MS-PBEl predicts that Pt7Pd2 in P-31m (remark: doubtful: it includes the strain energy of another functional's geometry) has an E_f of -0.01 eV/atom. r2SCAN predicts that a neutral yttrium monovacancy in YTiAu6 in Pmm2 (32-atom cell) has an average DOS within approximately ±0.4 eV of the Fermi level of 0.533 states/eV per atom. BEEF-vdW gives Ag4Cu(100) in C2/m (9.4 Å film) an average DOS within approximately ±0.2 eV of the Fermi level of 0.275 states/eV per atom. r²SCAN-L gives a substitutional lithium impurity at the gallium site in Mg6ZnGa in I4/mmm (1 in 5) (remark: doubtful: it includes the strain energy of another functional's geometry) a substitution energy E_sub of -0.08 eV. SevenNet-0 (machine-learned potential) predicts that Zn substituting for Al (site 1 of 2) in Ti3TaAl4 in C2/m (1 in 16) has a substitution energy E_sub of 0.40 eV. rev-vdW-DF2 gives FeNiB in Pnma an average DOS within approximately ±0.4 eV of the Fermi level of 0.666 states/eV per atom, a spin polarization near E_F of -41.47 % and a largest atomic spin magnetic moment of 2.139 Bohr magnetons. HSE06 gives N substituting for P (next to 4 Ga) in In2Ga4P5As in R3 (1 in 10) a calculated maximum gap around the Fermi energy of 0.692 eV and a calculated highest occupied to lowest unoccupied eigenvalue gap of 0.692 eV. WC gives a substitutional gallium impurity at the beryllium site in Sr3BeN2O in P4/mmm (1 in 4) (remark: doubtful: it includes the strain energy of another functional's geometry) a substitution energy E_sub of 2.03 eV. HSE06+D3 gives a nanosheet of Al2S2Se in C2/m (1 layer) (remark: doubtful) an electron affinity (EA) of 2.99 eV. MACE-MPA-0 (machine-learned potential) predicts that TiNb3Co8Al4 in Pm-3m has a cell volume per atom of 12.8 Å^3/atom. r²SCAN+SOC predicts that a substitutional mercury impurity at the silver site (next to 4 Ag and 8 Pd) in Pd4Ag3Cu in C2/m (1 in 12) (remark: doubtful: it includes the strain energy of another functional's geometry) has a substitution energy E_sub of -0.43 eV. AM05 predicts that a substitutional tungsten impurity at the silicon site in chalcopyrite-type ZnSiP2 (1 in 8) (remark: doubtful: the moment doesn't fit the electron count, so bands are partly filled on this k-mesh) has a calculated maximum gap around the Fermi energy of 0.531 eV and a calculated highest occupied to lowest unoccupied eigenvalue gap of 0.000 eV. In experiments on undoped ZnSiP2 (I-42d), the band gap is 2.07 eV (experimental pseudodirect gap quoted from Landolt-Börnstein). PET-OMAD-S+D3(BJ) (machine-learned potential) predicts that a substitutional tin impurity at the antimony site in Bi2Sb2S3 in R-3m (1 in 8) has a substitution energy E_sub of 0.11 eV. r²SCAN+rVV10 predicts that a nanosheet of NiI3 in R-3 (1 layer) has a spin polarization near E_F of 79.61 % and a largest atomic spin magnetic moment of 1.040 Bohr magnetons. r2SCAN predicts that MnFeAs(10-10) in P-62m (5.4 Å film) has a net magnetization of 2.05 Bohr magnetons per atom. MGGAC gives the (0001) surface of Hf2Se in P63/mmc (12.2 Å film) a calculated E_gap of 0.00 eV.